Calculated properties

Compound  Symmetry  Case  Theory  Result  experiment
CuZn2GaTe4  I-42m  -  r²SCAN  density ρ 5.76 g cm⁻³; ΔE vs. competing phases 5 meV per atom; E_coh 2.79 eV atom⁻¹  -
K2Cu3Se3  C2/m  (102) slab  r2SCAN+rVV10  surface energy per unit area 0.41 J/m²  -
Sc3AlB8  P6/mmm  spin-orbit: if heavy  phonons alone in r2SCAN, at 300 K  electron-phonon resistivity ρ_e-ph at T = 300 K 16.78 μΩ·cm; electronic mean free path ℓ at T = 300 K from r²SCAN, with any spin–orbit coupling correction included 10.1 nm  -
Li2EuHfF8  I-4  -  harmonic phonons (r2SCAN, with PBEsol+U's Born charges)  r2SCAN zero-point vibrational energy 53.2 meV per atom; highest phonon frequency calculated with r2SCAN 570 cm-1; r2SCAN minimum phonon frequency ω_min over cell-doubling modes (< 0 if imaginary) 39 cm-1; upper bound over lower bound of the lowest forbidden phonon frequency range (DFT-r2SCAN, 1 if there is none) 1.02; 1D u_rms(Li) at 0 K (r2SCAN) 0.0839 Å; Li phonon band center from r2SCAN 386 cm-1  -
MgWO4  P-1  -  r2SCAN, of the electrons alone, at long wavelengths  birefringence magnitude 0.092; optical refractive index 1.618  MgWO4 (P2/c): refractive index 2.2027 (at 633 nm, greatest principal value, prism coupler)
Sc2Al4WO12  R-3  -  r²SCAN  high-frequency dielectric constant 4.25; minimum optical phonon frequency at q = 0 181 cm-1; highest Γ-point phonon frequency including LO–TO splitting 884 cm-1  -
BaW6Br3Cl11  R3  temperature: 300  HSE06  largest eigenvalue of the κ_l tensor at 300 K (HSE06 + BTE) 0.27 W m-1 K-1; HSE06-BTE average κ_lat at 300 K with no isotope scattering 0.28 W m-1 K-1; fraction of the scattering of heat-carrying phonons arising from four-phonon (4ph) processes in an HSE06 Boltzmann transport calculation at 300 K 38.0 %; mean free path above which phonons carry half of the heat at 300 K (Boltzmann transport, HSE06) 9.6 nm; lattice thermal conductivity along the a axis at 300 K from the Boltzmann transport equation with HSE06 0.27 W m-1 K-1; κ_ph,b (300 K, HSE06 BTE) 0.27 W m-1 K-1  -
RaIn4Se7  Pmn2_1  -  HSE06  calculated E_g 2.03 eV  -
ZrTiTe3  R-3  -  r²SCAN  volume per atom 28.3 Å³ per atom  -
ScTa3S6  R32  temperature: 300  Boltzmann equation in PET-MAD, on a structure that the potential relaxed and DFT didn't  ratio of coherences' conductivity κ_C to total lattice thermal conductivity at 300 K (Boltzmann equation, machine-learned force field) 0.52 %; relative contribution of four-phonon processes to the scattering of heat-carrying modes at 300 K, from the Boltzmann transport equation with a machine-learned potential 9.4 %; thermal-conductivity-weighted median phonon mean free path at 300 K from the BTE with a machine-learning interatomic potential 113.3 nm; MLIP lattice thermal conductivity in the a direction at 300 K from the phonon BTE 24.72 W m-1 K-1; bb component of the lattice thermal conductivity tensor at 300 K (BTE with MLIP force constants) 24.72 W m-1 K-1; κ_L along c at 300 K (MLIP-BTE) 8.92 W m-1 K-1  -
Ni2Be6Si  I4_1/amd  (103) slab, spin-unpolarized  r²SCAN  surface energy per unit area 2.08 J/m²  -
ZnGe4Se5  R3m  -  r2SCAN+rVV10  density ρ 5.36 g cm⁻³; ΔE vs. competing phases 75 meV per atom; E_coh 3.42 eV atom⁻¹  -